the (100) SnSe3 surface (P21/m, no. 11) (5.6 Å film) was studied in hybrid DFT (HSE06), where its calculated smallest direct gap equals 0.937 eV.
The (100) surface of Ca2SnS4 (Pbam) (17.6 Å film) was studied in r²SCAN+D3(BJ), where its calculated smallest direct gap equals 1.113 eV.
LaTlSSe (R3m, no. 160) was studied in hybrid DFT (HSE06), where its calculated smallest direct gap equals 3.010 eV and its hole mass (harmonic mean over directions) equals 0.360 m_e.
Within DFT-LDA, BaMg2O3 (Immm, no. 71) is found to have a calculated smallest direct gap of 3.318 eV.
The (10-11) surface of CaBe2P2 (P-3m1) (8.7 Å film) was studied in DFT-LDA, where its calculated smallest direct gap equals 1.010 eV.
the (100) Rb4OBr2 surface (I4/mmm, no. 139) (8.1 Å film) was studied in HSE03, where its calculated smallest direct gap equals 1.244 eV.
The (11-20) surface of In3AlN3P (P3m1) (7.1 Å film) was studied in HSE12, where its calculated smallest direct gap equals 1.512 eV.
Within TASK, the (10-11) hexagonal lanthanum oxide surface (P-3m1, no. 164) (11.8 Å film) (remark: doubtful: the result may have an error that comes from the set-up or the analysis) is found to have a calculated smallest direct gap of 1.788 eV. Experiment gives La2O3 (C-form, Ia-3) an optical gap of 5.6 eV (film, onset of strong absorption, UV absorption edge).
the (11-20) Al5P2Sb3 surface (R3m, no. 160) (8.3 Å film) was studied in SCAN, where its calculated smallest direct gap equals 1.339 eV.
the (110) pyrite-type magnesium peroxide surface (3.4 Å film) was studied in hybrid DFT (HSE06), where its calculated smallest direct gap equals 5.094 eV. Experimentally, MgO2 (Pa-3) has an optical gap of 4.41 eV (nanostructure, UV-Vis absorption).
Within GLLB-SC, TlAsTe2 (R3m) is found to have a calculated smallest direct gap of 1.129 eV.
The (010) surface of SnGe2SeTe2 (Cm) (4.2 Å film) was studied in DFT (PBEsol), where its calculated smallest direct gap equals 0.755 eV.
Within HSE12s, the (100) K2NaScF6 surface (I4/m, no. 87) (8.9 Å film) is found to have a calculated smallest direct gap of 7.226 eV.
Within DFT (PBEsol), HfGeSi2O8 (Cmm2, no. 35) is found to have a calculated smallest direct gap of 2.617 eV.
the (11-20) Sr2Au2PAs surface (P-6m2, no. 187) (4.4 Å film) was studied in optB88-vdW, where its calculated smallest direct gap equals 0.725 eV.
Within hybrid DFT (HSE06), the (010) Ag2HgSiSe3Te surface (Cm, no. 8) (12.5 Å film) is found to have a calculated smallest direct gap of 1.603 eV.
ScHfTaO6 (P42nm) was studied in DFT-LDA, where its calculated smallest direct gap equals 3.342 eV.
potassium metathioborate (R-3c, no. 167) was studied in hybrid DFT (HSE06), where its calculated smallest direct gap equals 3.852 eV.
Within HSE06+D3, an atomically thin sheet of phosphonium bromide (P4/nmm, no. 129) (1 layer) is found to have a calculated smallest direct gap of 5.542 eV.
the (11-20) CdHgS2 surface (P3m1, no. 156) (8.3 Å film) was studied in DFT (r2SCAN), where its calculated smallest direct gap equals 1.724 eV.
Within HSE03, the (100) surface of AgBO2 (C2/c) (8.7 Å film) is found to have a calculated smallest direct gap of 2.421 eV.
The (010) surface of InGaAl3Sb5 (Cm) (4.4 Å film) was studied in DFT (PBEsol), where its calculated smallest direct gap equals 1.287 eV.
Ga4AlAs5 (Cm, no. 8) was studied in DFT (PBEsol), where its calculated smallest direct gap equals 0.669 eV. Experiment gives Al0.2Ga0.8As (alloy, F-43m) a band gap of 1.7 eV (film, host layers of quantum well solar cell).
Within HISS, the (100) Sr2MgSb2 surface (Cmc21, no. 36) (7.1 Å film) is found to have a calculated smallest direct gap of 0.886 eV.